## Fe-langasite Sr3Fe3Si2NbO14, parallel spin alignment
PBEsol+SOC results
net magnetization: 0.7 μB/atom

## InGaMgO4 in R3m
SevenNet-0 (machine-learned potential) results
cell volume per atom: 12 A^3/atom

## NaMnAsO4 in I-4, uud spin arrangement
PBEsol+U results
maximum local spin moment: 3.949 μB
energy difference ΔE with respect to the FM-initialised solution: -2.404 meV per Mn atom

## CaLaCu2Si4 in Amm2
DFT-HSE06 results
cell volume per atom: 18 A^3/atom

## PtZrSe3Te in Pm, +0.75% uniaxial strain along [001]
rev-vdW-DF2 results
D(E) averaged from about 0.2 eV below to about 0.2 eV above EF: 0.227 states/eV per atom
energy difference ΔE with respect to the unstrained lattice: 0.292 meV atom⁻¹
uniaxial normal stress (compression negative): 0.546 GPa

## C3H20N4Se10 in Fmm2
rVV10 results
cell volume per atom: 16 A^3/atom

## MnCo2Pb in Fm-3m, +0.75% [001] uniaxial strain
DFT (LDA) results
net magnetization: 1.3 μB/atom

## WAl4 in I4/m
MACE-MPA-0 (machine-learned potential) results
remark: doubtful: the cell is unstable against strain in DFT
second-order elastic constant C44: 120.6 GPa
Poisson's ratio νH in the Hill approximation: 0.259
polycrystalline longitudinal elastic wave velocity vl: 6.627 km/s
S-wave velocity of the polycrystalline material: 3.781 km/s
Debye temperature ΘD from the average sound velocity: 511.9 K

## SrPbH2O2ClBr in P3m1, +1.6% [11-20] uniaxial strain
DFT-PBEsol results
calculated minimum direct band gap: 3.589 eV

## Hf2RuPt3Si4 in P-4m2, P = 15 GPa
DFT-r2SCAN results
cell parameter a: 3.791 Å
unit-cell parameter c: 10.33 Å
ρ: 12.93 g/cm³
average distance from each atom to its closest neighbor: 2.432 Å
avg. NN distance at the Hf site (12 neighbors): 2.941 Å

## ZnZrO3 in R3c
DFT-PBEsol results
formation energy per atom: -2.6 eV per atom

## FeCo4Pt in F-43m
DFT-PBEsol results
ρ: 11.57 g/cm³
average distance from each atom to its closest neighbor: 2.444 Å
cell parameter a: 6.537 Å
avg. NN distance at the Fe site (16 neighbors): 2.740 Å

## Cr3Ir in Pm-3m
DFT (LDA) results
second-order elastic constant C44: 176.8 GPa
Poisson's ratio νH in the Hill approximation: 0.329
polycrystalline longitudinal elastic wave velocity vl: 6.456 km/s
S-wave velocity of the polycrystalline material: 3.259 km/s
Debye temperature ΘD from the average sound velocity: 477.6 K
observed: Cr3Ir (Pm-3n): Debye temperature = 449 K (calorimetric, specific heat)

## FeCoSi in P63/mmc
rev-vdW-DF2 results
formation energy per atom: -0.4 eV per atom

## B2 InTe
PET-OMAD-S (machine-learned potential) results
cell volume per atom: 27 A^3/atom
observed: InTe (Fm-3m): volume = 29.22 Å³/atom (diffraction)

## ZrP2O6H2 in P-3m1, biaxially strained by +1.6% in the (0001) plane, cell otherwise fixed
HLE17 results
remark: doubtful
mh* (harmonic average over directions): 2.540 m_0